tetragonal lead monoxide in P4/nmm, nanosheet, 3 layers; DFT (LDA); electron affinity χ 3.15 eV
Cd2SiO4 in Pbam, (010) surface, 14.6 Å film; DFT (PBE); electron affinity χ 4.65 eV
tetragonal thallium indium diselenide, (1 0 1) slab, 10.4 Å film; DFT (PBEsol); electron affinity χ 3.62 eV
rhombohedral AlGaO3 in R-3, (0001) slab, 4.5 Å film; HSE06@PBE; electron affinity χ 2.81 eV
Si2N2O in Cmc21, (010) surface, 5.5 Å film; hybrid DFT (HSE06); electron affinity χ 3.36 eV
trigonal As2Ga3Sb in P3m1, (11-20) slab, 6.2 Å film; DFT (PBEsol); electron affinity χ 4.78 eV
trigonal magnesium aluminum hydride in P-3m1, nanosheet, 3 layers; hybrid DFT (HSE06); electron affinity χ 2.78 eV
TaNO in C2/m, (100) surface, 18.6 Å film; PW91; electron affinity χ 4.67 eV
trigonal lutetium trifluoride in P-3c1, (0001) slab, 3.4 Å film; optB88-vdW; electron affinity χ 2.84 eV
orthorhombic bismuth selenoiodide in Pnma, (0 1 0) slab, 8.4 Å film; DFT (r2SCAN); electron affinity χ 4.09 eV; vs experiment: BiSeI (Pnma): electron affinity 4.1 eV (film, UPS ionisation energy minus the measured optical gap)
InGaS2 in R3m, sheet, 1 layer; HSE06@PBE (remark: doubtful); electron affinity χ 4.25 eV
CdO, (10-10) film, about 12 Å thick; DFT (r2SCAN); electron affinity χ 5.24 eV
rock-salt AgCl in Fm-3m, (110) surface, 3.9 Å film; DFT (r2SCAN); electron affinity χ 4.09 eV; vs experiment: AgCl (Fm-3m): electron affinity 3 eV
Hg3Zn2SeTe4 in R3m, (11-20) surface, 4.4 Å film; DFT (PBEsol); electron affinity χ 3.58 eV
B1 magnesia, (1 1 0) slab, 10.4 Å film; DFT (PBE); electron affinity χ 2.60 eV; vs experiment: MgO (Fm-3m): electron affinity 1 eV
hexagonal boron phosphide in P63/mmc, nanosheet, 3 layers; DFT (PBE); electron affinity χ 4.85 eV
SnGeSeTe in R3m, (11-20) surface, 4.2 Å film; HSE06@PBE; electron affinity χ 3.66 eV
orthorhombic GeO4Si in Pmn21, (1 0 0) slab, 4.1 Å film; PBE0@PBE; electron affinity χ 5.99 eV
ZrTiO4 in Pmn21, (100) surface, 7.9 Å film; DFT (PBEsol); electron affinity χ 3.65 eV
antifluorite magnesium germanide in Fm-3m, (1 1 1) slab, 7.4 Å film; PBEsol+D3(BJ); electron affinity χ 2.14 eV
GeSiN2O in P21, (100) surface, 19.2 Å film; PBE+D3(BJ); electron affinity χ 3.81 eV
InGaNAs in P3m1, (11-20) surface, 7.5 Å film; DFT (LDA); electron affinity χ 4.77 eV
SnSi3 in Pmn21, (100) surface, 8.1 Å film, hydrogen-capped; HSE06@PBE; electron affinity χ 3.27 eV
orthorhombic GeSi in Ama2, (1 0 0) slab, 3.9 Å film, hydrogen-capped; PBE0@PBE; electron affinity χ 2.24 eV
rhombohedral Al2AsP in R3m, (11-20) slab, 7.9 Å film; vdW-DF-cx; electron affinity χ 4.23 eV
AlInTe2, nanosheet; revPBE (remark: doubtful); electron affinity χ 3.45 eV
tetragonal As4In5P in I-4m2, (1 0 0) slab, 6.5 Å film; DFT (PBE); electron affinity χ 4.39 eV
rhombohedral Sb2Se2Te in R-3m, nanosheet, 1 layer; hybrid DFT (HSE06); electron affinity χ 4.58 eV
monoclinic AsIn4P2Sb in Cm, (0 1 0) slab, 8.7 Å film; DFT (PBE); electron affinity χ 4.02 eV
wurtzite zinc(II) selenide in P63mc, (10-10) slab, 3.5 Å film; DFT (r2SCAN); electron affinity χ 3.17 eV; vs experiment: ZnSe (cubic, F-43m): electron affinity 4.09 eV
cubic diamond (carbon), (1 1 1) slab, 8.2 Å film, hydrogen-capped; hybrid DFT (HSE06); electron affinity χ 0.79 eV
orthorhombic HfO4Zr in Pmmn, (0 1 0) slab, 5.3 Å film; DFT (LDA); electron affinity χ 2.40 eV